As measured, FeCo (Pm-3m) has a volume of 11.66 Å³/atom (diffraction). At the EAM (force field) level, orthorhombic FeCo (No. 25) shows an atomic volume of 11.4 A^3/atom.